Calculated properties

- Au: DFT (PBE) average volume per atom 18.2 Å^3/atom; vs observed: volume 16.96 Å³/atom (diffraction)
- ZnSe, biaxially strained by +3% in the (001) plane: GW (G0W0@PBE) calculated band gap E$_g$ 2.10 eV; vs observed: unstrained ZnSe (cubic, F-43m): band gap 2.8 eV